DFT results

Calculations on Ca₃Zn₂Si₄(001) surface in C2/m (16.2 Å thick) with DFT-PBEsol yield a density of states within about 0.2 eV of the Fermi level of 0.421 states/eV per atom.

With DFT-HSE06, we obtain for P substituting for O (next to 1 Ni and 2 W) in NiWO4 in P2/c (1 in 16) (remark: not the ground state) a substitution energy of 5.50 eV.

With SCAN, we obtain for bismuth tantalate(010) surface in Cm (7.9 Å thick) a computed band gap of 3.32 eV. Experiment gives bulk BiTaO4 (P-1) a band gap of 3.06 eV (powder, UV-vis diffuse reflectance).

With DFT-PBEsol, we obtain for MnCoGe(001) surface in Pnma (14.0 Å thick) a surface energy of 2.38 J/m2.

Calculations on a sheet of InGaSe2 in P3m1 (3 layers) with r²SCAN+D3(BJ) (remark: doubtful) yield an ionization potential of 5.56 eV.

With WC, we obtain for the (100) surface of LaCuAlSi2 in I-4m2 (8.1 Å film) a work function of 3.56 eV.

Calculations on Pt₅Cu in C2/m with MEAM (force field) yield a lowest optical phonon at the zone centre (negative if imaginary) of 77.41 cm⁻¹.

Calculations on a neutral vacancy on the Ge sublattice (next to 3 Si and 1 Sn) in Sn₂Si₂CGe₃ in Cmm2 (32-atom supercell) with DFT-HSE06 yield a computed gap between filled and empty levels of 0.000 eV.

With PET-MAD-S 1.6 (machine-learned potential), we obtain for a N-for-C substitution (site 2 of 6) in Al₄Hf₂ZrC₆ in R3m (substituted fraction x = 1/24) a substitution energy of -3.35 eV.

With DFT-HSE06, we obtain for Al₃B₂As₅(100) surface in Imm2 (5.6 Å thick) an ionization potential of 5.61 eV.

Calculations on a neutral vacancy on the Te sublattice (site 2 of 2) in BaPdTe in P6̄m2 (36-atom supercell) with HISS yield a computed widest gap near the Fermi level of 0.308 eV and a computed gap between filled and empty levels of 0.308 eV.

Calculations on Sn substituting for Si in VSi2 in I4/mmm (1 in 18) with r²SCAN+SOC yield a substitution energy of 2.10 eV.

Calculations on RbLiWO₄(100) surface in I4̄ (14.4 Å thick) with DFT-r2SCAN yield an electron affinity of 2.20 eV.

With r²SCAN+rVV10, we obtain for MgLa₂Co₂ in Immm a formation energy of 0.11 eV/atom.

With DFT-HSE06, we obtain for an In-for-Cd substitution (site 2 of 5) in ordered Cd₀.₈₇₅Zn₀.₁₂₅S in Amm2 (substituted fraction x = 1/14) (remark: doubtful: it includes the strain energy of another functional's geometry) a substitution energy of 1.19 eV.

Calculations on a Co-for-Al substitution in WAlO₄ in C2/m (dopant: Co, 25%) with DFT (LDA) (remark: doubtful: the moment doesn't fit the electron count, so bands are partly filled on this k-mesh) yield a net spin moment of the cell of 0.501 μB and a largest spin moment on one atom of 0.415 μB.

Calculations on an As-for-S substitution (next to 3 Sc and 3 Y) in YSc₃C₂S₂ in P3m1 (dopant: As, 12.5%) with DFT-HSE06 yield a computed gap between filled and empty levels of 0.000 eV.

Calculations on Ti4CuAg5 in Amm2 with r²SCAN+D3(BJ)-ATM (remark: doubtful: it includes the strain energy of another functional's geometry) yield a formation energy of 0.10 eV/atom.

With HISS+SOC, we obtain for CdSnZn₂Te₄(100) surface in I4̄ (9.8 Å thick) an electron affinity of 4.31 eV.

Calculations on Hf₂TiIrO₈(010) surface in Cmm2 (10.1 Å thick) with HISS yield a density of states within about 0.2 eV of the Fermi level of 0.141 states/eV per atom, a spin polarisation near the Fermi level of -100 % and a largest spin moment on one atom of 0.773 μB.

Calculations on MgRh₂In in Cmcm with SCAN+rVV10 yield a computed band gap of 0.00 eV.

Calculations on Sc₃O(101̄0) surface in R3̄c (6.4 Å thick) with DFT-HSE06 yield a work function of 3.12 eV.

With DFT-r2SCAN, we obtain for a thin (110)-oriented layer of ordered W₀.₅Mo₀.₅Ge₂ (with a thickness of about 9 Å) a work function of 4.35 eV.

With DFT (LDA), we obtain for a Pd-for-Zr substitution in Zr₃O in P6₃22 (substituted fraction x = 1/18) (remark: doubtful: it includes the strain energy of another functional's geometry) a substitution energy of 0.56 eV.

Calculations on BaCa₂Sn(001) surface in Cmcm (4.5 Å thick) with DFT-HSE06 yield a work function of 2.35 eV.

Calculations on a neutral vacancy on the Ga sublattice (11-fold site) in Mn₃Ga₄ in R3̄m (28-atom host supercell, Ga-rich regime) with DFT-PBEsol yield a formation energy of 2.15 eV.

With DFT-r2SCAN, we obtain for ordered Si₂.₅Ge₀.₅SnC in Cm a volume of 18.4 Å³/atom.

With N12, we obtain for TaPd₂Cu in P4/mmm a volume of 14.6 Å³/atom.

Calculations on ordered Ta₀.₅Nb₀.₅Au(010) surface in Cmm2 (6.3 Å thick) with optB88-vdW yield a density of states within about 0.2 eV of the Fermi level of 0.742 states/eV per atom.

With SevenNet-0 (machine-learned potential), we obtain for Sr₂CdPAs in Cmc2₁ a shear modulus (Hill average) of 17.46 GPa, a Young's modulus (Hill average) of 45.70 GPa, a highest zone-centre vibration of the computed cell of 219.4 cm⁻¹, a Poisson's ratio (Hill average) of 0.309, a longitudinal speed of sound in a polycrystal of 3.731 km/s and a transverse speed of sound in a polycrystal of 1.962 km/s.

Calculations on a neutral Mg-on-Rh antisite in Mg2RhAl3 in P63/mmc (36-atom cell, from the pure elements) with DFT-HSE06 (remark: doubtful: it includes the strain energy of another functional's geometry) yield a formation energy of 3.31 eV.

Calculations on Li substituting for Co in L12 TaCo3 in Pm-3m (1 in 24) with DFT-r2SCAN yield a density of states within about 0.4 eV of the Fermi level of 0.841 states/eV per atom.